According to GGA-PBEsol, Cd3ZnSTe3 (space group P3m1) has a cell volume per atom of 30.1 Å^3/atom.
At the GGA-PBEsol level, Pb4ZnS4Te (space group Imm2) shows a cell volume per atom of 32.4 Å^3/atom.
At the GGA-PBEsol level, Cs2KI3 (space group P-3m1) shows a cell volume per atom of 51.3 Å^3/atom.
According to GGA-PBEsol, Ba6NaCd2In3 (space group Immm) has a cell volume per atom of 37.0 Å^3/atom.
At the r²SCAN level, CaMgZnAl (space group F-43m) shows a cell volume per atom of 21.1 Å^3/atom.
As measured, unstrained In2O3 (Ia-3) has a volume of 12.94 Å³/atom (diffraction). According to GGA-PBEsol, bixbyite In2O3 (space group Ia-3) (+1.2% biaxial strain in the (001) plane) has a cell volume per atom of 13.3 Å^3/atom.
At the GGA-PBEsol level, PtRhB2 (space group I-4m2) (at 4.5 GPa) shows a cell volume per atom of 12.9 Å^3/atom.
According to rev-vdW-DF2, CsInBr2 (space group R-3m) (+0.75% biaxial strain in the (0001) plane) has a cell volume per atom of 42.4 Å^3/atom.
According to MACE-MPA-0 (machine-learned potential), Y2ZnIn (space group P4/mmm) (-1.2% uniaxial strain along [001]) has a cell volume per atom of 24.8 Å^3/atom.
According to r²SCAN+rVV10, Mg2BrI3 (space group Pm) (+3% uniaxial strain along [010]) has a cell volume per atom of 33.1 Å^3/atom.
At the rVV10 level, SbPS (space group P1) shows a cell volume per atom of 26.9 Å^3/atom.
According to HSE12s, ScHf3N2S2 (space group P3m1) has a cell volume per atom of 14.2 Å^3/atom.
As measured, GaAs (F-43m) has a volume of 22.59 Å³/atom (diffraction). At the WC level, GaAs (space group P4_2/mnm) shows a cell volume per atom of 24.3 Å^3/atom.
According to GGA-PBEsol, BaRh3B2 (space group P6/mmm) (-2% biaxial strain in the (0001) plane) has a cell volume per atom of 13.4 Å^3/atom.
At the GGA-PBEsol level, B7N4As3 (space group I-4m2) shows a cell volume per atom of 8.8 Å^3/atom.
At the PET-OMat-S (machine-learned potential) level, PdPt5Ge3 (space group Amm2) shows a cell volume per atom of 15.9 Å^3/atom.